K2PdAs2 (Cmcm) | r²SCAN, of the electrons alone, at long wavelengths | n_max − n_min 0.633
TlBiP2S6 (P2_1) | r²SCAN+rVV10 | net magnetization 0.00 μB/atom
BiSbO3 (R3m) | a calculation of effective masses (r²SCAN on HSE06's structure, without spin-orbit coupling) | average hole effective mass (r2SCAN) 0.61 m_0 | electron effective mass for density of states calculations 0.39 m_0 | lightest principal electron mass 0.39 m_0 | m*e along the heaviest axis 0.42 m_0 | energy of the next band above the CBM at the same k-point, relative to the CBM 0.85 eV | hole density-of-states effective mass 0.78 m_0
Y2CuO2 (I4/mmm), wavelength: 555, thickness: 200 | DFT (PBEsol) | difference in %R between polarizations (λ = 555 nm) 3 points
TeIBr (P2_1) | r²SCAN+D4 | mass per unit volume 5.13 g/cm³
rubidium germanium bromide (R-3c) | r²SCAN+rVV10 | mass per unit volume 4.10 g/cm³ | E_coh 3.03 eV/atom
CaPa2N4 (P2/m) | DFT (r2SCAN) | E_form -1.61 eV/atom
SnS (Cmc21) | r²SCAN+rVV10 | mass per unit volume 5.04 g/cm³ | ΔE vs. competing phases 87 meV/atom | E_coh 3.71 eV/atom; vs measured: SnS (Pnma): density 5.08 g/cm³ (288 to 298 K), cohesive energy 682 kJ/mol, or 3.53 eV per atom (heats of formation)
cubic BaZrO3 (Pm-3m) | hybrid DFT (HSE06) | theoretical Eg (direct) 4.98 eV; vs measured: smallest direct gap 4.89 eV (cubic perovskite, UV-visible transmittance)
PdIn2Sn2 (P4bm) | r²SCAN, for the best-conducting or the mean polarisation | lowest plasmon energy ħω_p (highest-conductivity or averaged polarization) 12.64 eV
alpha-zirconium diiodide | Boltzmann equation in r²SCAN+rVV10 | directionally averaged lattice thermal conductivity κL at 300 K from the r2SCAN phonon BTE 4.63 W/m·K
antiperovskite Sc3InN (Pm-3m) | PBEsol with the coupling to phonons | electronic specific heat coefficient γ 6.25 mJ/(mol K²)